According to vdW-DF2, 1T-TiTe2 [P-3m1] has an average volume per atom of 31.5 A^3/atom. As measured, TiTe2 (P-3m1) has a volume of 26.76 Å³/atom (diffraction).
At the PBE level, hexagonal WC [P-6m2, hexagonal] shows an average volume per atom of 10.5 A^3/atom. Measurements on WC (P-6m2) find a volume of 10.38 Å³/atom (diffraction).